Calculated properties

Ba(OH)₂·H₂O (#8) by r2SCAN+rVV10 → volume 10.3 Å³/atom
KScCl₃ (#62) by r2SCAN → volume 25.9 Å³/atom
Li₂PdO₂ (#71) by HSE06 → theoretical least direct gap 3.73 eV
Cs2C2O5 (P21) by r2SCAN → magnetic moment 0.00 μB/atom
half-Heusler LiInSn by r2SCAN → volume 25.3 Å³/atom [experimental value: volume 24.80 Å³/atom (diffraction)]
Ba3FeRuO7 (I4mm) by r2SCAN+U → volume 14.6 Å³/atom
C15 PrOs₂ by PBE → shear modulus 21 GPa, Young's modulus 60 GPa
U₂ScRh₅B₂ (#127) by r2SCAN → magnetic moment 0.48 μB/atom
LiNdCd₂ (#225) by r2SCAN → shear modulus 12.1 GPa, Young's modulus 33.3 GPa
Rb₇La₂Co₃ (#166) by r2SCAN → largest atomic moment 1.53 μB, magnetisation 0.05 T, size of the spin polarisation at Fermi level 4 %, lead of parallel spins over the best other order 2 meV per magnetic atom
K₄Au₇Ge₂ (#166) by r2SCAN → density 8.14 g/cm³, energy above competing phases -42 meV/atom, cohesive energy 3.08 eV/atom, states at Fermi level 0.23 per eV per atom
Cr5Si3 (I4/mcm) by PBE → theoretical band gap 0.00 eV [experimental value: band gap 0 eV (metallic, no gap)]
copper manganese arsenide (#62) by r2SCAN linear response, mean field → mean-field Néel temperature by linear response 709 K
KTl₂Cl₆ (#227) by HSE06 → theoretical band gap 0.00 eV
Pd₃Pb₂S₂ (#21) by r2SCAN → volume 20.9 Å³/atom
Hf₂Nb₃Ir₃ (#193) by r2SCAN → volume 17.8 Å³/atom